Calculations on monoclinic SrO in Cm with G₀W₀@r2SCAN, before the exciton yield a one-shot GW bandgap before subtracting the exciton binding energy of 2.53 eV.
With r²SCAN, we obtain for EuNi2 in Fd-3m a compression modulus of 99 GPa.
Calculations on rhombohedral CsRbO in R-3m with vdW-DF3-opt2 yield an average volume per atom of 30.2 Å³ per atom.
With r2SCAN+U, we obtain for monoclinic K<sub>2</sub>CoI<sub>3</sub>Br in P2<sub>1</sub> (remark: the magnetic order is undecided) a magnetization M of 0.43 Bohr magnetons per atom.
With r²SCAN, we obtain for orthorhombic NaCaSb in Pnma a formation energy from the elements of -0.93 eV/atom.
With r²SCAN, we obtain for LaMgAgZn in F-43m a density of 6.12 g/cm^3, a ΔE vs. competing phases of 5 meV atom⁻¹, a cohesive energy per atom of 2.80 eV/atom and a density of states at the Fermi energy of 0.48 per eV per atom.
With a fit to the RPA's screening (on r2SCAN's bands), we obtain for orthorhombic LuBiO<sub>3</sub> in Pna2<sub>1</sub> a range-separation parameter μ of 1.37 Å⁻¹.
With r²SCAN, we obtain for trigonal RaSn<sub>2</sub> in P-3m1 a formation energy from the elements of -0.51 eV/atom.
With r2SCAN+U, we obtain for orthorhombic VHPO<sub>4</sub> in Cmcm a density of 3.89 g/cm^3 and a ΔE vs. competing phases of 158 meV atom⁻¹.
With r²SCAN, we obtain for tetragonal Cu<sub>2</sub>AsO<sub>4</sub> in I-42m a largest atomic magnetic moment of 0.39 μB, a spontaneous magnetization of 0.13 T, an abs((N_↑ − N_↓)/(N_↑ + N_↓)) at E<sub>F</sub> of 100 % and an energy of the lowest non-ferromagnetic order relative to the ferromagnetic state of 9 meV per magnetic atom.
Calculations on monoclinic K<sub>2</sub>Ga<sub>3</sub>Te<sub>4</sub> in C2/m with r²SCAN yield a magnetization M of 0.00 Bohr magnetons per atom.
In the lab, LiBeBO3 (P-1) shows a volume of 8.54 Å³/atom (293 K, diffraction). Calculations on monoclinic LiBeBO<sub>3</sub> in Cc with r²SCAN yield an average volume per atom of 7.1 Å³ per atom.
Calculations on HfFe8Al4 in I4/mmm with r²SCAN yield an average volume per atom of 13.5 Å³ per atom.
With PBE0, we obtain for orthorhombic Cs<sub>3</sub>NiO<sub>3</sub> in Amm2 an average volume per atom of 25.4 Å³ per atom.
Calculations on trigonal GeAsS in P3m1 with r2SCAN+D4 yield a density of 4.44 g/cm^3 and a density of states at the Fermi energy of 0.066 per eV per atom.
With r2SCAN+U, we obtain for monoclinic U<sub>4</sub>O<sub>11</sub> in C2/m a density of 8.44 g/cm^3 and a ΔE vs. competing phases of 56 meV atom⁻¹.
Calculations on Nb2VO6 in P21/c with r2SCAN+U yield an average volume per atom of 11.6 Å³ per atom.
With RPBE against the same mixture, we obtain for trigonal Co<sub>2</sub>IO<sub>6</sub> in P312 (compare: mixture) a RPBE reaction energy for formation from the competing phases of 124 meV atom⁻¹.
When TiS2 (P-3m1) is measured, the formation enthalpy is -426.9 kJ/mol (powder, combustion calorimetry). With GGA-PBE, we obtain for orthorhombic TiS<sub>2</sub> in Pbcn a formation energy from the elements of -1.20 eV/atom.
Calculations on orthorhombic HfONH in Pnma with r²SCAN yield a density of 9.28 g/cm^3 and a cohesive energy per atom of 6.14 eV/atom.
With r2SCAN+U, we obtain for orthorhombic Fe<sub>2</sub>CrO<sub>4</sub> in Imma a density of 5.03 g/cm^3 and a ΔE vs. competing phases of 10 meV atom⁻¹.
With r²SCAN, we obtain for cubic Li<sub>2</sub>AuSn in F-43m a magnetization M of 0.00 Bohr magnetons per atom.
Calculations on orthorhombic LiEuAs in Pnma with GGA-PBE yield a largest atomic magnetic moment of 6.80 μB, a spontaneous magnetization of 1.24 T, an abs((N_↑ − N_↓)/(N_↑ + N_↓)) at E<sub>F</sub> of 100 % and an energy of the lowest non-ferromagnetic order relative to the ferromagnetic state of 24 meV per magnetic atom.
In the lab, HBO2 (cubic, P-43n) shows a density of 2.487 g/cm³ (single crystal). With r2SCAN+rVV10, we obtain for orthorhombic HBO<sub>2</sub> in Pna2<sub>1</sub> a density of 2.70 g/cm^3, a ΔE vs. competing phases of 22 meV atom⁻¹ and a cohesive energy per atom of 5.60 eV/atom.